According to r²SCAN+U+rVV10, Tl3Mn2GeCl9 [P-3m1] has a largest on-site spin moment (sphere-integrated) of 4.42 μB. At the r2SCAN level, Sc3Mn3Al7Si5 [P63/mmc] shows a largest on-site spin moment (sphere-integrated) of 0.58 μB, an average spin splitting in the highest 1 eV of occupied states of 0.014 eV, a splitting between spin-up and spin-down bands averaged over the bottom 1 eV of empty states of 0.017 eV, a largest transport spin polarization of 0.0 % and an energy difference E_non-AM − EAM between the most stable non-altermagnetic and altermagnetic orders of 0.4 meV per magnetic atom. At the r²SCAN+U level, iron(II) tungstate (FeWO4) [Cmmm] shows a largest on-site spin moment (sphere-integrated) of 4.00 μB. Measurements on FeWO4 (P2/c) find an ordered moment of 4.75 μB (for Fe, at 30 K, by neutron diffraction, on a powder). According to r2SCAN, Y4In3 [R-3] has a largest on-site spin moment (sphere-integrated) of 0.54 μB. At the r²SCAN+rVV10 level, K2Y2USe6 [C2/m] shows a largest on-site spin moment (sphere-integrated) of 2.00 μB. According to r2SCAN, Ta4W3Fe [Pmmm] has a largest on-site spin moment (sphere-integrated) of 1.59 μB. At the r2SCAN level, NbMnFeSn [F-43m] shows a largest on-site spin moment (sphere-integrated) of 2.94 μB. According to r²SCAN+U+rVV10, Tl2MnCl3F [Immm] has a largest on-site spin moment (sphere-integrated) of 4.11 μB. At the r2SCAN level, Ce3RuSn6 [Cmcm] shows a largest on-site spin moment (sphere-integrated) of 1.02 μB. According to r2SCAN, L21 Fe2CrSi has a largest on-site spin moment (sphere-integrated) of 2.00 μB. At the r²SCAN+rVV10 level, Tl3ScU2Se6 [C2/m] shows a largest on-site spin moment (sphere-integrated) of 2.58 μB. At the r2SCAN level, MgAuF6 [C2/c] shows a largest on-site spin moment (sphere-integrated) of 0.42 μB, an average spin splitting in the highest 1 eV of occupied states of 0.012 eV, a splitting between spin-up and spin-down bands averaged over the bottom 1 eV of empty states of 0.034 eV and an energy difference E_non-AM − EAM between the most stable non-altermagnetic and altermagnetic orders of 0.0 meV per magnetic atom. At the r²SCAN+U+rVV10 level, C5H11MnNO6 [Cc] shows a largest on-site spin moment (sphere-integrated) of 4.27 μB, an average spin splitting in the highest 1 eV of occupied states of 0.004 eV, a splitting between spin-up and spin-down bands averaged over the bottom 1 eV of empty states of 0.018 eV and an energy difference E_non-AM − EAM between the most stable non-altermagnetic and altermagnetic orders of 1.1 meV per magnetic atom. According to r²SCAN+U, CuMn(PO4)2 [P1] has a largest on-site spin moment (sphere-integrated) of 2.58 μB. At the r2SCAN level, SrY2RhO6 [P21/c] shows a largest on-site spin moment (sphere-integrated) of 0.55 μB and an energy difference E_non-AM − EAM between the most stable non-altermagnetic and altermagnetic orders of -5.0 meV per magnetic atom. According to r2SCAN, FePd5Ag2 [I4/mmm] has a largest on-site spin moment (sphere-integrated) of 3.60 μB.